Experimentally, GeP (C2/m) has a band gap of 0.9 eV.
Task: estimate the revPBE+D3 result for monoclinic germanium phosphide (space group C2/m).
Answer: computed least direct gap 0.35 eV

When Cs2HgSn3S8 (P212121) is measured, the band gap is 2.72 eV (orthorhombic).
Task: estimate the HSE06 result for orthorhombic Cs₂HgSn₃S₈ (space group P2₁2₁2₁) (based on the r²SCAN-rVV10 crystal structure).
Answer: computed least direct gap 2.60 eV

Q: What does LAK give for La2O2Te (space group I4/mmm) (on the r2SCAN structure)?
A: The computed least direct gap is 2.67 eV.

As measured, ReSi1.75 (alloy, triclinic, P1) has a smallest direct gap of 0.36 eV (298 K, optical measurements).
Task: estimate the HSE06 result for monoclinic Re₄Si₇ (space group Cm) (structure relaxed at the r²SCAN level).
Answer: computed least direct gap 0.54 eV

Measurements on Li2In2SiS6 (Cc) find a band gap of 3.61 eV.
Q: What does PBE give for monoclinic Li₂In₂SiS₆ (space group Cc)?
A: The computed least direct gap is 2.13 eV.

In experiments on ZnFe2O4 (Fd-3m), the smallest direct gap is 2.33 eV (spinel, ceramic, optical, partially inverted spinel, diffuse reflectance).
Task: estimate the r2SCAN0 result for spinel zinc ferrite (space group Fd3̄m) (geometry optimized at the r²SCAN+U level).
Answer: computed least direct gap 4.36 eV

Q: What does revPBE+D3 give for orthorhombic Sr₂SnS₃F₂ (space group Pnma)?
A: The computed least direct gap is 2.11 eV.

When Bi2Mo3O12 (P21/c) is measured, the band gap is 2.88 eV.
Q: What does B3LYP give for Bi2Mo3O12 (space group P21/c) (on the r2SCAN structure)?
A: The computed least direct gap is 4.10 eV.

Measurements on Tl3VS4 (I-43m) find a band gap of 1.76 eV (cubic, photoconductivity).
Q: What does mBJ give for Tl3VS4 (space group I-43m) (on the r2SCAN+rVV10 structure)?
A: The computed least direct gap is 2.02 eV.

Task: estimate the G₀W₀@r2SCAN, plus r2SCAN's shift by spin-orbit coupling result for monoclinic Li₂MoO₃(TeO₃) (space group P2₁/c) (structure relaxed at the r²SCAN level).
Answer: computed least direct gap 5.26 eV

Task: estimate the r2SCAN0 result for KYbSiS4 (space group P21).
Answer: computed least direct gap 3.79 eV

Task: estimate the HSE06 result for monoclinic Pb₂VO₂(SeO₃)₂Cl (space group P2₁) (structure relaxed at the r²SCAN level).
Answer: computed least direct gap 2.62 eV

Task: estimate the rev-vdW-DF2 result for monoclinic lanthanum vanadate.
Answer: computed least direct gap 3.56 eV

Experiment gives Si3N4 (Fd-3m) a band gap of 4.8 eV (c (cubic)).
Q: What does CAM-B3LYP give for gamma-silicon nitride (space group Fd3̄m) (structure relaxed at the r²SCAN level)?
A: The computed least direct gap is 8.08 eV.

In the lab, Tl2TeI6 (P21/c) shows an optical gap of 1.47 eV (optical).
Task: estimate the MS2 result for monoclinic Tl₂TeI₆ (space group P2₁/c).
Answer: computed least direct gap 1.92 eV

When AgInO2 (R-3m) is measured, the smallest direct gap is 3.0 eV (3-layer polytype, powder, diffuse reflectance).
Q: What does PBEsol give for 3R-silver indium oxide?
A: The computed least direct gap is 1.02 eV.

Q: What does r2SCAN+rVV10, corrected for spin-orbit coupling give for NaYTe4O10 (space group P42/nbc)?
A: The computed least direct gap is 3.70 eV.

Experiment gives Dy2S3 (Pnma) a band gap of 1.77 eV (orthorhombic).
Task: estimate the r2SCAN0 result for α-dysprosium(III) sulfide (remark: 4f levels left out).
Answer: computed least direct gap 2.40 eV

Task: estimate the PBE0 result for double perovskite barium zinc tungstate.
Answer: computed least direct gap 5.40 eV

Task: estimate the CAM-B3LYP result for CsVO3 (space group Pbcm) (on the r2SCAN structure).
Answer: computed least direct gap 7.94 eV

Q: What does PBE+U give for cubic perovskite potassium manganese fluoride?
A: The computed least direct gap is 4.19 eV.

Task: estimate the B3LYP result for orthorhombic Ba₂BiInSe₅ (space group Cmc2₁).
Answer: computed least direct gap 2.37 eV

Q: What does r2SCANh give for monoclinic LiN₃ (lithium azide) (space group C2/m)?
A: The computed least direct gap is 5.44 eV.

Q: What does r2SCAN+D4 give for rhombohedral CrF₃ (chromium(III) fluoride) (space group R3̄c)?
A: The computed least direct gap is 3.03 eV.

Task: estimate the GLLB-SC result for pyrophanite (MnTiO3) (space group R-3) (on the r2SCAN+U structure).
Answer: computed least direct gap 4.40 eV

Q: What does HSE06 give for α-InCl (space group P213)?
A: The computed least direct gap is 2.92 eV.

Q: What does r2SCAN+D4 give for monoclinic K₂Si₂O₅ (potassium disilicate) (space group Cc)?
A: The computed least direct gap is 5.15 eV.

As measured, BiSCl (Pnma) has a band gap of 1.89 eV (experimental value quoted from Springer Materials).
Q: What does r2SCAN-L give for demicheleite-(Cl) (bismuth sulfochloride)?
A: The computed least direct gap is 2.24 eV.

Measurements on Ba0.6Sr0.4TiO3 (alloy, Pm-3m) find a smallest direct gap of 3.55 eV (film, optical transmission).
Q: What does HSE06 give for Ba3Sr2Ti5O15 (space group C2/m) (on the r2SCAN structure)?
A: The computed least direct gap is 3.38 eV.

Q: What does optB86b-vdW give for Bi12SiO20 (space group I23)?
A: The computed least direct gap is 2.69 eV.

Task: estimate the HSE06 result for Tl2SeO4 (space group Pnma) (remark: it relaxed far from the starting structure).
Answer: computed least direct gap 4.80 eV

In the lab, TlAsS2 (P21/c) shows a band gap of 2.25 eV (lorandite, single crystal, polarized optical spectroscopy).
Q: What does LDA give for lorandite (TlAsS₂)?
A: The computed least direct gap is 1.19 eV.